Simulation summary

Task: estimate the r2SCAN+D3(BJ) result for W3ReS4Se4 (P3m1, #156) (-2% isotropic strain within the (0001) plane).
Answer: mean atomic volume 18.6 A^3/atom

Q: What does MACE-MPA-0 (machine-learned potential) give for MgLaLuO4 (magnesium lanthanum lutetium oxide) (I4mm, #107)?
A: The mean atomic volume is 12.7 A^3/atom.

Q: What does MACE-MPA-0 (machine-learned potential) give for ordered NiGe0.25Si0.75 (Pm, #6)?
A: The mean atomic volume is 12.5 A^3/atom.

Task: estimate the DFT (r2SCAN) result for ZrGeSi2O8 (Imm2, #44).
Answer: mean atomic volume 9.5 A^3/atom

Task: estimate the PET-OMAD-S (machine-learned potential) result for ordered Ta0.25Nb0.75P (C2, #5) (-2% strain applied along the [100] axis).
Answer: mean atomic volume 15.4 A^3/atom

Experiment gives GeSe (Pnma) at ambient pressure a volume of 22.91 Å³/atom (diffraction).
Q: What does MACE-MPA-0 (machine-learned potential) give for cubic germanium monoselenide (pressure: 2 GPa)?
A: The mean atomic volume is 22.0 A^3/atom.

Task: estimate the PET-MAD-S 1.6 (machine-learned potential) result for ordered Ga0.25Al0.75N (Pm, #6) (-3% strain applied along the [100] axis).
Answer: mean atomic volume 10.5 A^3/atom

Task: estimate the DFT (r2SCAN) result for TiMoS3 (titanium molybdenum sulfide) (P21/m, #11) (-1.5% isotropic strain within the (001) plane).
Answer: mean atomic volume 16.6 A^3/atom

Q: What does SevenNet-l3i5 (machine-learned potential) give for 2H delafossite YCuO2 (pressure: 3 GPa)?
A: The mean atomic volume is 15.3 A^3/atom.

Q: What does DFT (LDA) give for GaAl2AsSb2 (P3m1, #156)?
A: The mean atomic volume is 26.5 A^3/atom.

Experimentally, HfRu (Pm-3m) has a volume of 16.77 Å³/atom (diffraction).
Task: estimate the DFT-PBEsol result for CsCl-type HfRu.
Answer: mean atomic volume 16.4 A^3/atom

Task: estimate the PET-OMat-S (machine-learned potential) result for Fe2CoNi (P4/mmm) (-0.5% biaxial strain in the (100) plane).
Answer: mean atomic volume 11.4 A^3/atom

Task: estimate the DFT-PBEsol result for CoRuNiSi6 (P3m1).
Answer: mean atomic volume 13.4 A^3/atom

Task: estimate the MACE-MPA-0+D3(BJ) (machine-learned potential) result for SrMg2N2 (strontium magnesium nitride) (P-3m1, #164).
Answer: mean atomic volume 14.2 A^3/atom

Task: estimate the DFT (r2SCAN) result for Au2CuSn3 (C2/m) (-3.6% biaxial strain in the (100) plane).
Answer: mean atomic volume 20.8 A^3/atom

Measurements on Ti3Ir (Pm-3n) find a volume of 15.64 Å³/atom (diffraction).
Q: What does DFT (r2SCAN) give for A15 Ti3Ir?
A: The mean atomic volume is 15.6 A^3/atom.

Q: What does DFT-PBEsol give for In6GaAlP8 (indium gallium aluminum phosphide) (Pm, #6)?
A: The mean atomic volume is 24.1 A^3/atom.

Q: What does MACE-MPA-0 (machine-learned potential) give for Sn5Ge3 (Cm) (Cm order with 75% unlike pairs)?
A: The mean atomic volume is 30.4 A^3/atom.

Q: What does MACE-MPA-0 (machine-learned potential) give for the Ta-Li compound TaLi2 (Cmmm, #65)?
A: The mean atomic volume is 17.2 A^3/atom.

Q: What does MACE-MPA-0 (machine-learned potential) give for Au2CdInSn (P-6m2)?
A: The mean atomic volume is 24.2 A^3/atom.

Task: estimate the DFT-PBE result for TiGe3O8 (Immm, #71).
Answer: mean atomic volume 10.0 A^3/atom

Task: estimate the SevenNet-0 (machine-learned potential) result for ordered Hf0.6Zr0.4N (C2/m, #12) (-1.6% strain applied along the [001] axis).
Answer: mean atomic volume 11.9 A^3/atom

Task: estimate the PBE+U result for Na2CdFeF7 (sodium cadmium iron fluoride) (Imma, #74).
Answer: mean atomic volume 14.8 A^3/atom

Q: What does DFT-PBE give for In2GeSiO7 (C2/m, #12) (C2/m-type order, 0% pairs of dissimilar atoms)?
A: The mean atomic volume is 12.9 A^3/atom.